First-principles data

* InGaN2 (Pmc21): r²SCAN cell volume per atom 13.3 Å3/atom
* BaCa₄Te₅ (C2/m), neutral vacancy on the tellurium sublattice (V_Te) (next to 6 Ca), simulation box of 30 atoms: HSE (remark: doubtful: a hybrid seldom loses a moment, so this one has probably kept a false state from its start) calculated max. energy gap near EF 2.240 eV, net spin magnetization integrated over the cell 0.000 Bohr magnetons, max. atomic spin moment ms 0.000 Bohr magnetons
* ScHf₅Si₄ (P4/m), neutral vacancy on the silicon sublattice (V_Si), simulation box of 40 atoms: mBEEF DOS near EF (about ±0.4 eV) 0.738 states/eV per atom
* TlCdAsBr₆ (P312), (112̄0) facet, 10.4-Å-thick slab: r2SCAN+SOC (remark: doubtful: it includes the strain energy of another functional's geometry) E_surf 0.12 J m⁻²
* Ba₂Ir₃O₉ (I23), yttrium substitutional on barium (Y_Ba), sublattice concentration 1/4: r²SCAN unit cell dimension a 9.389 Å, average bond length at the dopant site (9 nearest neighbors) 2.654 Å, relative change in volume per atom -2.820 %
* Sr₂AuIn₆ (P3̄): r²SCAN DOS near EF (about ±0.4 eV) 0.447 states/eV per atom
* Y2InN (Cmcm): r²SCAN unit cell dimension a 3.529 Å, lattice constant b 19.18 Å, cell parameter along the c axis 4.837 Å, crystallographic density Dx 6.220 g/cc, mean distance to the closest neighbouring atom 2.551 Å, minimum distance between any two atoms 2.421 Å
* BaZn3Ga (I4mm), (100) surface, 9.0 Å film: BEEF-vdW (remark: doubtful) DOS near EF (about ±0.2 eV) 0.616 states/eV per atom
* PtAu₅Cu₆ (Immm), (001) facet, 5.9-Å-thick slab: r2SCAN+SOC workfunction 4.93 eV
* AgCuNiSn (Ama2), (010) facet, 4.5-Å-thick slab: TASK calculated band-gap energy 0.00 eV
* SrY₂O₄ (Fd3̄m): HSE Hill shear modulus 43.76 GPa, E_VRH 116.7 GPa, elastic constant C11 153.6 GPa, elastic constant C12 98.67 GPa, elastic constant C44 59.83 GPa, Hill-averaged Poisson ratio 0.334 [experiment: SrY2O4 (Pnma): shear modulus = 64 GPa (polycrystal, 99% dense, ultrasonic pulse-echo), Young's modulus = 162 GPa (polycrystal, 298 K, 98.8% dense, ultrasonic pulse-echo)]
* Rb₂RuCl₅Br (I4mm), (100) facet, 3.5-Å-thick slab: r²SCAN valence band maximum below the vacuum level 5.99 eV